Simulation summary

DFT (r2SCAN) gives Zr₄H₇O (P4̄3m) (remark: doubtful) a density of electronic states g(E) within roughly 0.4 eV on either side of the Fermi level of 0.285 states/eV per atom.
DFT-PBE predicts that Co (Fm3̄m) has a density of electronic states g(E) within roughly 0.4 eV on either side of the Fermi level of 1.138 states/eV per atom, a spin polarisation near the Fermi level of -69.84 % and a largest on-site spin moment of 1.670 Bohr magnetons. As measured, Co (cubic close-packed (fcc), nanocrystalline, Fm-3m) has an ordered moment of 1.8 μB (film, 21.6 nm, for Co, 300 K, SQUID magnetometry).
r2SCAN+rVV10 gives Pt₂Ga₃ (P3̄m1) a density of electronic states g(E) within roughly 0.4 eV on either side of the Fermi level of 0.207 states/eV per atom.
DFT-PBEsol gives Pb substituting for As (site 2 of 2) in Nb3AsP2 (Imm2) (16.7% Pb) a density of electronic states g(E) within roughly 0.4 eV on either side of the Fermi level of 0.310 states/eV per atom.
DFT-PBE predicts that Mo6SnS8 (R-3) (remark: doubtful: the average over energy may be far from the value at the Fermi level itself, and can even change the other way) has a density of electronic states g(E) within roughly 0.4 eV on either side of the Fermi level of 0.498 states/eV per atom.
DFT (r2SCAN) predicts that C11b WSi₂ (under +2% of biaxial strain in the (001) plane) has a density of electronic states g(E) within roughly 0.4 eV on either side of the Fermi level of 0.101 states/eV per atom.
DFT-PBE predicts that Sn substituting for Sb in Heusler MnNi2Sb (Fm-3m) (1 in 8) has a density of electronic states g(E) within roughly 0.4 eV on either side of the Fermi level of 0.571 states/eV per atom, a spin polarisation near the Fermi level of -12.73 %, a total magnetization of the cell of 30.96 Bohr magnetons and a largest on-site spin moment of 3.498 Bohr magnetons.
r2SCAN+SOC gives a Mg_{In} center (next to 12 In) in AuAg₄In₃ (P6̄m2) (1 in 12) (remark: doubtful) a density of electronic states g(E) within roughly 0.4 eV on either side of the Fermi level of 0.285 states/eV per atom.
vdW-DF-cx predicts that a P_{Se} center in 1T-PtSe₂ (5.56% P) (remark: doubtful: the average over energy may be far from the value at the Fermi level itself, and can even change the other way) has a density of electronic states g(E) within roughly 0.4 eV on either side of the Fermi level of 0.256 states/eV per atom.
DFT-PBE gives TiVI₆ (P3̄1m) a density of electronic states g(E) within roughly 0.4 eV on either side of the Fermi level of 0.661 states/eV per atom, a spin polarisation near the Fermi level of 59.74 % and a largest on-site spin moment of 2.182 Bohr magnetons.
WC gives a nanosheet of TaSnSeS₃ a density of electronic states g(E) within roughly 0.4 eV on either side of the Fermi level of 0.331 states/eV per atom and a mixing energy relative to isostructural TaSnS₄ and TaSnSe₄ sheets of -3.378 meV atom⁻¹.
DFT (r2SCAN) predicts that Y₃NiPd₂Al₃ (P6̄) has a density of electronic states g(E) within roughly 0.4 eV on either side of the Fermi level of 0.630 states/eV per atom and an enthalpy of mixing ΔH_mix from the P6̄2m end members YNiAl and YPdAl of 12.21 meV atom⁻¹.
DFT-PBEsol gives a C_{B} center in Co₂B (I4/mcm) (25% C) a density of electronic states g(E) within roughly 0.4 eV on either side of the Fermi level of 1.040 states/eV per atom, a spin polarisation near the Fermi level of -50.23 %, a total magnetization of the cell of 7.847 Bohr magnetons and a largest on-site spin moment of 1.024 Bohr magnetons.
DFT-PBE predicts that a neutral V_{S} center in ordered CdS₀.₅Se₀.₅ (P4/mmm) (32-atom cell) has a density of electronic states g(E) within roughly 0.4 eV on either side of the Fermi level of 0.113 states/eV per atom.
DFT-PBE predicts that a neutral Si vacancy (site 5 of 5) in NbSi5C6 (P3m1) (48-atom cell) has a density of electronic states g(E) within roughly 0.4 eV on either side of the Fermi level of 0.180 states/eV per atom.
WC gives a neutral Rhᵢ center in ordered Ba₀.₅Sr₀.₅Rh₂Ge₂ (C2/m) (30-atom cell) a density of electronic states g(E) within roughly 0.4 eV on either side of the Fermi level of 0.361 states/eV per atom.
DFT-PBE gives a Zr_{Ti} center in α-Ti (P6₃/mmc) (1 in 36) a density of electronic states g(E) within roughly 0.4 eV on either side of the Fermi level of 1.262 states/eV per atom.
DFT-PBE predicts that In₂GaAl₃As₆ (C2/m) has a density of electronic states g(E) within roughly 0.4 eV on either side of the Fermi level of 0.385 states/eV per atom.
DFT (r2SCAN) gives a Sb_{Pb} center in Sn₂PbSi (P2₁/m) (1 in 8) a density of electronic states g(E) within roughly 0.4 eV on either side of the Fermi level of 0.148 states/eV per atom.
rVV10 gives a neutral W_{Se} center (site 1 of 3) in NbWSe₃Te (P3m1) (24-atom cell) a density of electronic states g(E) within roughly 0.4 eV on either side of the Fermi level of 0.638 states/eV per atom.
DFT (r2SCAN) gives a Ge_{Sb} center (site 2 of 2) in In₃PSb₂ (P3m1) (25% Ge) a density of electronic states g(E) within roughly 0.4 eV on either side of the Fermi level of 0.210 states/eV per atom.
r2SCAN+rVV10 gives WVSe2Te2 (P-6m2) a density of electronic states g(E) within roughly 0.4 eV on either side of the Fermi level of 0.158 states/eV per atom, a spin polarisation near the Fermi level of -34.97 % and a largest on-site spin moment of 1.078 Bohr magnetons.
DFT (r2SCAN) gives Sn substituting for Ge in Pt2GeSi (Pmma) (1 in 8) (remark: doubtful) a density of electronic states g(E) within roughly 0.4 eV on either side of the Fermi level of 0.196 states/eV per atom.
PBE+D3(BJ) gives WHfS4 (Pmma) a density of electronic states g(E) within roughly 0.4 eV on either side of the Fermi level of 0.491 states/eV per atom.
DFT-PBEsol predicts that HfZr₂AlC₄ (Pmmm) has a density of electronic states g(E) within roughly 0.4 eV on either side of the Fermi level of 0.362 states/eV per atom.
MS2 gives Hf₂VN₃ (P3̄m1) a density of electronic states g(E) within roughly 0.4 eV on either side of the Fermi level of 0.447 states/eV per atom.
r2SCAN+rVV10 gives a neutral Cᵢ center in RuO₂ (P4₂/mnm) (24-atom cell) a density of electronic states g(E) within roughly 0.4 eV on either side of the Fermi level of 0.456 states/eV per atom.
DFT (LDA) predicts that Sc₆In₂CN (Fm3̄m) has a density of electronic states g(E) within roughly 0.4 eV on either side of the Fermi level of 0.350 states/eV per atom.
DFT-PBEsol predicts that Co4NiCu (Cm) has a density of electronic states g(E) within roughly 0.4 eV on either side of the Fermi level of 1.010 states/eV per atom, a spin polarisation near the Fermi level of -63.86 % and a largest on-site spin moment of 1.704 Bohr magnetons.
DFT-PBE gives CdGeN₂ (P3m1) (remark: doubtful) a density of electronic states g(E) within roughly 0.4 eV on either side of the Fermi level of 0.117 states/eV per atom.
DFT (r2SCAN) gives a Ni_{Ru} center (site 2 of 4) in RuCo (P3m1) (6.25% Ni) a density of electronic states g(E) within roughly 0.4 eV on either side of the Fermi level of 1.053 states/eV per atom, a spin polarisation near the Fermi level of -8.68 %, a total magnetization of the cell of 27.16 Bohr magnetons and a largest on-site spin moment of 1.930 Bohr magnetons.
DFT (r2SCAN) gives a Mo_{Al} center in Al₃Ir (P6₃/mmc) (1 in 36) a density of electronic states g(E) within roughly 0.4 eV on either side of the Fermi level of 0.313 states/eV per atom.